Computed values

Li2TaNbO6 (R3) | GGA-PBE | volume 11.5 Å3/atom
B6P (No. 166), pressure: 3 GPa | GGA-PBE | lowest optical phonon frequency at Γ (imaginary shown as negative) 329.2 1/cm | mean high-frequency relative permittivity 7.532 | polarization-averaged long-wavelength refractive index 2.744 | birefringence n∥ − n⊥ relative to the optic axis -0.002; vs expt.: B6P (R-3m) at ambient pressure: refractive index 2.8 (at 589 nm, in the basal plane, 300 K)
MoCrSi2 (No. 4) | LDA+SOC | D(E) averaged from about 0.2 eV below to about 0.2 eV above EF 0.898 states/eV per atom
MoV2 (Fd-3m) | GGA-PBE | ν_VRH 0.337 | polycrystalline longitudinal sound velocity 6.427 km s⁻¹ | shear sound speed (polycrystalline) 3.184 km s⁻¹ | ΘD (elastic) 437.9 K
ZrTiGe2 (Pmmn) | GGA-PBEsol | D(E) averaged from about 0.2 eV below to about 0.2 eV above EF 0.402 states/eV per atom
double perovskite MgPb2TeO6 (No. 225), +1.5% equibiaxial strain in (001) | r²SCAN (remark: doubtful) | reciprocal of the direction-averaged inverse hole effective mass 0.661 m_0
4H-SnS2 (No. 186) | PBE+D3(BJ) | density ρ 4.472 g/cm3 | ⟨dNN⟩ 2.583 Å | unit-cell parameter a 3.668 Å | cell length c 11.65 Å | d_min(Sn–any atom) 2.582 Å; vs expt.: a = 3.65, c = 11.8 Å (berndtite-4H); SnS2 (berndtite (beta), P-3m1): density 4.46 g/cm³
LiHgPO4 (No. 62) | r²SCAN (remark: doubtful: it includes the strain energy of another functional's geometry) | heat of formation -1.94 eV/atom
In6PAs2Sb3 (No. 8), -1% equibiaxial strain in (100) | MACE-MPA-0 (machine-learned potential) | strain energy per atom 1.283 meV per atom | mean in-plane stress σ∥ (positive = tensile) -0.793 GPa
V3BiSb (No. 166) | LDA | D(E) averaged from about 0.2 eV below to about 0.2 eV above EF 1.066 states/eV per atom
Y2InN3 (P-3m1) | GGA-PBEsol | density ρ 6.768 g/cm3 | ⟨dNN⟩ 2.384 Å | unit-cell parameter a 3.417 Å | cell length c 8.117 Å | average distance from the Y site to its 6 nearest neighbors 2.402 Å
In3AlP2As2 (No. 42), ordered, space group Amm2, 50% unlike pairs | GGA-PBEsol | volume 25.3 Å3/atom
TaVNb2O10 (No. 8) | GGA-PBEsol | heat of formation -2.65 eV/atom
Al4As3Sb (R3m), +2% biaxial strain in the (0001) plane | GGA-PBE | strain energy per atom 8.109 meV per atom | mean in-plane stress σ∥ (positive = tensile) 2.534 GPa
Cr3Si (Pm-3n) | GGA-PBE | volume 11.5 Å3/atom; vs expt.: volume 11.81 Å³/atom (diffraction)
Sn3ZnO4 (Pmm2), +2% biaxial strain in the (001) plane | LDA | calculated minimum direct band gap 1.784 eV
Y2HfGeO7 (No. 8), pressure: 7.5 GPa | r2SCAN+rVV10 | reciprocal of the direction-averaged inverse hole effective mass 5.116 m_0
ZrGeO4 (No. 65), pressure: 3 GPa | PW91 | volume 11.3 Å3/atom; vs expt.: ZrGeO4 (I41/a) at ambient pressure: volume 10.41 Å³/atom (diffraction)
Nd7Fe4B9 (No. 12) | GGA-PBE | volume 18.0 Å3/atom
SrCaMn2O5 (No. 47) | GGA-PBE | D(E) averaged from about 0.2 eV below to about 0.2 eV above EF 0.124 states/eV per atom | spin polarisation near the Fermi level 32.72 % | maximum local spin moment 3.111 Bohr magnetons
MgZrH3 (No. 63) | GGA-PBEsol | D(E) averaged from about 0.2 eV below to about 0.2 eV above EF 0.266 states/eV per atom
GeSiC2 (P-4m2) | GGA-PBEsol | reciprocal of the direction-averaged inverse hole effective mass 0.402 m_0
In3GaSbP3 (No. 160), -1.5% equibiaxial strain in (0001) | GGA-PBE (remark: without LO-TO splitting) | highest-frequency Γ mode without LO–TO splitting 300 1/cm
Mo2Se3Te (No. 156), uniaxial strain ε = -1.2% along [11-20] | GGA-PBEsol | calculated energy band gap 0.53 eV; vs expt.: Mo2Se3Te (alloy, P63/mmc): optical gap 1.42 eV (1 layer, photoluminescence peak)